{"compound": "PbZn3Se2Te2", "space_group": "Cm", "method": "DFT-r2SCAN", "V/N [A^3/atom]": 29}
{"compound": "CuVO3", "space_group": "Cmcm", "method": "DFT-HSE06", "V/N [A^3/atom]": 14}
{"compound": "PbSnO3", "space_group": "R-3c", "measured": "PbSnO3 (Fd-3m): volume 15.39 Å³/atom (diffraction)", "method": "DFT-PBEsol", "V/N [A^3/atom]": 13}
{"compound": "BaAg5", "space_group": "P6/mmm", "measured": "volume 21.94 Å³/atom (diffraction)", "method": "DFT (LDA)", "V/N [A^3/atom]": 21}
{"compound": "TiMnIrSn", "space_group": "F-43m", "method": "TM", "V/N [A^3/atom]": 15}
{"compound": "Mg6TiNb2Pb3", "space_group": "C2/m", "method": "DFT-PBEsol", "V/N [A^3/atom]": 20}
{"compound": "HgZn2Te3", "space_group": "C2", "method": "DFT (LDA)", "V/N [A^3/atom]": 26}
{"compound": "Sr2ThCu2S5", "space_group": "C2/m", "method": "DFT-r2SCAN", "V/N [A^3/atom]": 22}
{"compound": "BaSnSeTe", "space_group": "Pmm2", "method": "SevenNet-0 (machine-learned potential)", "V/N [A^3/atom]": 39}
{"compound": "rutile tin dioxide", "measured": "volume 11.92 Å³/atom (diffraction)", "method": "rSCAN", "V/N [A^3/atom]": 12}
{"compound": "Ti3WPd2", "space_group": "Cmmm", "system": "under 1.5 GPa pressure", "method": "DFT-PBEsol", "V/N [A^3/atom]": 15}
{"compound": "GaTe (gallium telluride)", "space_group": "R-3m", "measured": "GaTe (C2/m): volume 29.94 Å³/atom (diffraction)", "method": "HSE06+D3(BJ)", "V/N [A^3/atom]": 29}